Calculated properties

tetragonal carbon diselenide (CSe2) (P4_2/mnm), under 0.5 GPa by rVV10 → mean atomic volume 28 Å³/atom
tetragonal dilead molybdate (Pb2MoO5) (I4mm) by HSE06 → formation energy per atom -1.6 eV per atom [measured: Pb2MoO5 (C2/m): formation enthalpy -1274 kJ/mol, or -1.651 eV/atom (298.15 K, solution calorimetry)]
trigonal Mg3S2Te (P-3m1) by HSE06 → lattice constant a 3.847 Å, c lattice constant 18.88 Å, mass density 3.633 g/cm^3, nearest-neighbor distance averaged over all atoms 2.706 Å, minimum first-shell distance around Mg 2.655 Å, longest Mg bond length in the first coordination shell 2.864 Å
orthorhombic In4AlPBi4 (Imm2) by r²SCAN → near-Fermi-level density of states (DOS, window half-width ≈ 0.2 eV) 0.050 states/eV per atom
orthorhombic AgPt6Hf (Amm2) by MACE-MPA-0 (machine-learned potential) → bulk modulus 201 GPa
trigonal AsAlNSb (P3m1) by BEEF-vdW → median optical transition energy E_med 2.028 eV
tetragonal Sn2Sc2Ba2O (I4/mmm), same cell size and shape as Ba2Y2Sn2O by LAK → theoretical bandgap 0.0 eV
CBrN (I4mm) by rVV10 → lowest Γ-point phonon frequency excluding acoustic modes (imaginary reported as negative) 134.8 cm^-1
gray As (R-3m), +2% uniaxial strain along [1-100] by rVV10 → mean atomic volume 24 Å³/atom [measured: unstrained As (R-3m): volume 21.33 Å³/atom (78 K, diffraction)]
monoclinic GaSeBr7 (Pc), -1% [100] uniaxial strain by r2SCAN+D3(BJ) → mean atomic volume 34 Å³/atom [measured: unstrained GaSeBr7 (Pc): volume 33.69 Å³/atom (208 K, diffraction)]
orthorhombic carbon disulfide (CS2) (Cmce), under 1.5 GPa by DD-r2SCANH → theoretical direct gap Eg,dir 4.783 eV
monoclinic C10H8N2Se2 (P2_1/c), same cell size and shape as C10H8N2S2 by r2SCAN+D3(BJ) → theoretical direct gap Eg,dir 2.854 eV
Zr2FeIr (P4/mmm), spins up-up-down by PBEsol → near-Fermi-level density of states (DOS, window half-width ≈ 0.4 eV) 0.744 states/eV per atom, spin polarization P close to the Fermi level 8.63 %, max. atomic spin moment ms 1.256 μ_B
C3Cl3N3 (C2/c) by HSE06+D3 → mean atomic volume 18 Å³/atom [measured: C3Cl3N3 (Pmmn): volume 21.63 Å³/atom (diffraction)]
monoclinic Pd4Mn3Fe2 (C2/m) by PBEsol+DMFT (remark: not the ground state) → long-time d-shell moment in the paramagnet (maximum over sites) 3.794 μ_B, instantaneous d-shell moment (maximum over sites) 3.902 μ_B
Mg8SSe7 (P3m1), -4.5% biaxial strain in the (0001) plane, other dimensions held by PBEsol → CBM effective mass 0.20 m_0
CaK2I4 (C2/m) by r²SCAN → formation energy per atom -1.9 eV per atom
tetragonal CuCe2O4 (I4/mmm) by PBEsol → formation energy per atom -2.7 eV per atom
cubic Ca3GeO5 (P-43m), (001) biaxial strain, ε = -1.5% by PBEsol → theoretical bandgap 2.6 eV
tetragonal ZrBi2Cu2O4Se2 (I4/mmm) by r2SCAN+D3(BJ) → theoretical direct gap Eg,dir 0.987 eV
UCu2Si2 (I4/mmm) by PBEsol → net magnetic moment μ 0.0 Bohr magnetons per atom [measured: saturation moment per atom 0.31 μB (single crystal, 4.2 K, magnetisation)]
rhombohedral TiZr2S3Se3 (R3), -1% [11-20] uniaxial strain by r2SCAN0 → theoretical bandgap 1.8 eV
monoclinic ordered In0.4Ga0.6P (Cm) by HSE06 (remark: doubtful: the k-mesh, or the interpolation on it, may be too coarse) → theoretical bandgap 2.0 eV [measured: In0.4Ga0.6P (alloy, F-43m): optical gap 1.85 eV (continuous film 3-3.5 nm thick on GaP(111), ion-implanted and annealed, light absorption edge extrapolation)]
A15 SnV3 (Pm-3n), -2.4% [111] uniaxial strain by PET-MAD-S 1.6 (machine-learned potential) → total energy per atom referenced to zero strain 3.214 meV atom⁻¹, longitudinal stress in uniaxial tension (+) or compression (−) -2.721 GPa
orthorhombic SiH3BrClF (Pnma) by rVV10 → mean atomic volume 17 Å³/atom
trigonal AlIn2As2Sb (P-3m1), (0001) biaxial strain, ε = -0.5% by HSE06 → near-Fermi-level density of states (DOS, window half-width ≈ 0.2 eV) 0.357 states/eV per atom
triclinic C11H15CuCl2N2O2 (P1) by r2SCAN+D3(BJ)-ATM (remark: doubtful: the result may have an error that comes from the set-up or the analysis) → CBM effective mass 7.86 m_0
HfRhIn5 (P4/mmm) by PBEsol → C33 149.4 GPa, C44 34.28 GPa, Poisson's ratio νH in the Hill approximation 0.334, longitudinal sound speed in the polycrystalline material 3.869 km/s, polycrystalline transverse sound velocity 1.933 km/s, Debye temperature (elastic) 232.7 K
tetragonal ZrFe2Cu6S8 (P-4m2) by PBEsol+DMFT (remark: not the ground state) → long-time d-shell moment in the paramagnet (maximum over sites) 2.709 μ_B, instantaneous d-shell moment (maximum over sites) 2.924 μ_B
monoclinic Sn2NbS6 (C2/m) by rev-vdW-DF2 → mean atomic volume 22 Å³/atom
trigonal Sn3Br4I2 (P-3m1), biaxially strained by +2% in the (0001) plane, cell otherwise fixed by ωB97X → theoretical bandgap 6.6 eV
3R-MoSe2 (R3m), +2% uniaxial strain along [0001] by PET-OMat-S+D3(BJ) (machine-learned potential) → mean atomic volume 20 Å³/atom